formula, symmetry, system, method, remark, result, measured
MoVFeAl, P4mm, -, SevenNet-0 (machine-learned potential), -, formation energy -0.19 eV/atom, -
MoSi2-type Ti2Pd, -, -, DFT-LDA, -, density of states within about 0.2 eV of the Fermi level 0.608 states/eV per atom; mean Fermi velocity 4.284 10⁵ m/s, -
LiRhIn2, Fm-3m, -, GGA-PBEsol, -, density of states within about 0.2 eV of the Fermi level 0.367 states/eV per atom; mean Fermi velocity 9.065 10⁵ m/s; shear modulus (Hill average) 42.32 GPa; Young's modulus (Hill average) 111.9 GPa; elastic constant C11 129.7 GPa; elastic constant C12 92.23 GPa, -
ZrTi5W2Zn4, I4/mmm, -, r²SCAN, -, lowest optical phonon at the zone centre (negative if imaginary) 84.50 cm⁻¹, -
rubidium niobate, R3m, -, r²SCAN, -, density 5.481 g/cm³; mean distance to the nearest neighbour 2.067 Å; lattice constant a 5.778 Å; lattice constant c 7.116 Å; mean distance from the Rb site to its 12 nearest neighbours 2.897 Å, -
In3SbSe2, I4/mmm, -, HSE, -, density of states within about 0.2 eV of the Fermi level 0.270 states/eV per atom; shear modulus (Hill average) 24.81 GPa; Young's modulus (Hill average) 64.60 GPa; elastic constant C11 81.38 GPa; elastic constant C12 43.90 GPa; elastic constant C13 27.28 GPa, -
HfRu3B, Pm-3m, -, DFT-LDA, -, lowest optical phonon at the zone centre (negative if imaginary) 133.2 cm⁻¹, -
RhCuAl, P-3m1, -, GGA-PBEsol, -, formation energy -0.56 eV/atom, -
GaB2P2Sb, P3m1, external pressure of 20 GPa, r²SCAN, -, change in volume -13.02 %, -
CsGaH2, Cmcm, -, PET-OMAD-S (machine-learned potential), -, bulk modulus 17 GPa, -
Ca2MgNBi, P4/mmm, -, r²SCAN, doubtful: the cell and its end members may not have kept one structure, energy of mixing from Ca3NBi and Mg3NBi in the Pm-3m structure 2.749 meV/atom, -
AgSbTe, C2/m, -, r²SCAN+D4+SOC, -, formation energy -0.03 eV/atom, -
MgZr2In, Fmmm, -, vdW-DF2, doubtful: the cell and its end members may not have kept one structure, energy of mixing from MgZr3 and MgIn3 in the I4/mmm structure -103.1 meV/atom, -
Co2NiAl, P4/mmm, external pressure of 3 GPa, BEEF-vdW, -, net magnetic moment 0.72 μB/atom, -
SrLa2Hg3, P4/mmm, -, GGA-PBEsol, -, elastic constant C33 69.16 GPa; elastic constant C44 24.83 GPa; Poisson's ratio (Hill average) 0.316; longitudinal speed of sound in a polycrystal 2.811 km/s; transverse speed of sound in a polycrystal 1.459 km/s; elastic Debye temperature 158.2 K, -
SrY2P, R-3m, at the lattice parameters of CaY2P, N12, -, density of states within about 0.2 eV of the Fermi level 1.004 states/eV per atom; mean Fermi velocity 2.365 10⁵ m/s, -
EuAg5, F-43m, -, DFT-LDA, -, density of states within about 0.2 eV of the Fermi level 0.805 states/eV per atom; spin polarisation near the Fermi level 43.02 %; largest spin moment on one atom 6.684 μB, -
MoWO6, P4/n, -, DD-r²SCANH, -, theoretical band gap 1.99 eV, -
MgAl2Te4, I-4, -, LAK, doubtful, mean electron effective mass 0.53 m_e, -
Ga3In2As4Sb, Imm2, -, GGA-PBEsol, -, formation energy -0.20 eV/atom, -
Sr4CoAu, P4/mmm, -, HSE, -, theoretical band gap 0.00 eV, -
WAlB4, P6/mmm, -, HSE, -, lowest optical phonon at the zone centre (negative if imaginary) 115.3 cm⁻¹, -
delafossite ScCuO2, R-3m, -1.6% uniaxial deformation along [1-100], GGA-PBEsol, -, volume 12.4 Å³/atom, unstrained ScCuO2 (R-3m): volume 12.75 Å³/atom (diffraction)
CsRbAgSb, Ama2, -, PET-OMAD-S (machine-learned potential), -, volume 38.4 Å³/atom, -